First-principles data

Experimentally, Sn2P2Se6 (P21/c) has a = 6.808, b = 7.682, c = 11.667 Å (single crystal, 293 K, single-crystal X-ray diffraction, on the paper's own axes).
Task: estimate the SCAN result for Sn2P2Se6 [No. 14].
Answer: cell length a 6.884 Å, b-axis lattice constant 7.831 Å, c 12.068 Å and lattice angle β 124.42 °

As measured, GaCuSe2 (I-42d) has a volume of 21.76 Å³/atom (293 K, diffraction).
Q: What does DFT (PBEsol) give for chalcopyrite GaCuSe2?
A: The volume is 21.5 Å³/atom.